Computed values

ordered Ge0.25Si0.75O2(1 0 0) in Cmmm (d_slab = 9.1 Å) was studied in r2SCAN, where its ionization potential equals 8.14 eV.
Within PBE+D3(BJ), the (101) surface of defect stannite ZnIn2Se4 in I-42m (15.7 Å film) is found to have an ionization potential of 5.75 eV.
Within TPSS, a two-dimensional crystal of ordered InSe0.75S0.25 in Cm (N = 2 layers) (remark: doubtful) is found to have an ionization potential of 5.72 eV.
The (1 1 0) surface plane of zinc selenide (ZnSe) (d_slab = 12.2 Å) was studied in LDA+U, where its ionization potential equals 6.06 eV. Experiment gives it an ionisation energy of 6.82 eV ((110) face, photothreshold).
Ba3In2O6(1 0 1) in I4/mmm (d_slab = 12.4 Å) was studied in PBEsol, where its ionization potential equals 4.51 eV.
A two-dimensional crystal of orthorhombic tin selenide in Pnma (layer number N = 1) was studied in LDA, where its ionization potential equals 4.57 eV. As measured, SnSe (orthorhombic (GeS-type, Pnma)) has an ionisation energy of 4.92 eV ((100) face, XPS secondary cut-off).
ordered InP0.5Sb0.5(11-20) in R3m (d_slab = 4.4 Å) was studied in PBEsol, where its ionization potential equals 5.09 eV.
Within PBE+D3(BJ), a two-dimensional crystal of 1T-SnSSe (N = 5 layers) (remark: doubtful) is found to have an ionization potential of 5.28 eV.
The (010) surface of SnSi2 in Imm2 (18.6 Å film, hydrogen-capped) was studied in PBEsol, where its ionization potential equals 4.40 eV.
cristobalite-type germanium dioxide(0 0 1) in P41212 (d_slab = 9.1 Å) was studied in PW91, where its ionization potential equals 8.14 eV.
Within PBE0@PBE, the (11-20) surface plane of magnesium germanium nitride (MgGeN2) in P3m1 (d_slab = 16.0 Å) is found to have an ionization potential of 5.92 eV.
The (0 1 0) surface plane of lanthanum yttrium oxide (LaYO3) in P21/m (d_slab = 7.6 Å) was studied in PBE, where its ionization potential equals 4.28 eV.